Calculated properties

CoVS3 in P21/m by PBEsol+DMFT -> theoretical electronic band gap 0.0 eV
CdInSbSe in R3m by r²SCAN (remark: doubtful: the gap is so narrow that the bands may be crossed or inverted) -> theoretical electronic band gap 0.1 eV
Hf4CN2 in I-4m2 by r²SCAN -> theoretical electronic band gap 0.0 eV
magnesium metastannate (MgSnO3) in Cmcm by r²SCAN -> theoretical electronic band gap 2.8 eV [experiment: MgSnO3 (phase not stated): optical gap = 3.38 eV (film, direct allowed, spray-deposited from 1:1 Mg:Sn solution, annealed at 500 C, Tauc plot)]
Ir2Sn2SeS in Pc, m/n superlattice, m = 2, n = 2 by HSE -> theoretical electronic band gap 1.1 eV
HfBiTe, two-dimensional structure, 2L, θ = 180°, Te atop Bi by SG4 -> theoretical electronic band gap 0.0 eV
ordered GeS0.5Te0.5 in Pm by r2SCAN+rVV10 -> theoretical electronic band gap 0.2 eV
Ca2In2S5, two-dimensional structure, two stacked monolayers, same orientation, sulfur above deeper-lying sulfur by evGW0@PBEsol -> theoretical electronic band gap 2.3 eV
SrNiRuSiGe in Imm2, 1 + 1 superlattice by r²SCAN -> theoretical electronic band gap 0.0 eV
Hf3Nb3Sn2 in R-3, 2 + 2 superlattice by HSEsol -> theoretical electronic band gap 0.0 eV
LaScAg2Cd2P4 in P3m1, m/n superlattice, m = 1, n = 1 by rSCAN -> theoretical electronic band gap 0.8 eV
Cs2LuScTe4 in R-3m, m/n superlattice, m = 1, n = 1 by GGA-PBEsol -> theoretical electronic band gap 0.8 eV
Na2SrSe2 in P-3m1 by HSE -> theoretical electronic band gap 3.3 eV
Hf3Sn in Pm-3n by HSE -> theoretical electronic band gap 0.0 eV
SrCaPd2Ga in C2, m/n superlattice, m = 1, n = 1 by HSE -> theoretical electronic band gap 0.0 eV
TiTaCu in P4/nmm by HSE -> theoretical electronic band gap 0.0 eV
LiTaFeSn in F-43m by DD-r2SCANH -> theoretical electronic band gap 1.4 eV
ordered Ba0.5Sr0.5C2 in C2/m, m/n superlattice, m = 2, n = 2 by GGA-PBEsol -> theoretical electronic band gap 2.0 eV
cubic SrTiO3 in Pm-3m by revTPSS -> theoretical electronic band gap 2.0 eV [experiment: band gap = 3.2 eV (powder, photoelectrochemical photocurrent spectrum)]
ZrNbC in P3m1, m/n superlattice, m = 1, n = 1 by HSEsol -> theoretical electronic band gap 0.0 eV
InSn in P-3m1, 4 + 4 superlattice by vdW-DF3-opt1 -> theoretical electronic band gap 0.0 eV [experiment: InSn (phase not stated): band gap = 0 eV (a metal, no gap)]
TaMoS3Se in Pmc21 by HSE -> theoretical electronic band gap 0.0 eV
palladium silicide (Pd2Si) in Fm-3m by GGA-PBEsol -> theoretical electronic band gap 0.0 eV [experiment: Pd2Si (P-62m): band gap = 0 eV (a metal, no gap)]
V2GaC MAX phase by SCAN -> theoretical electronic band gap 0.0 eV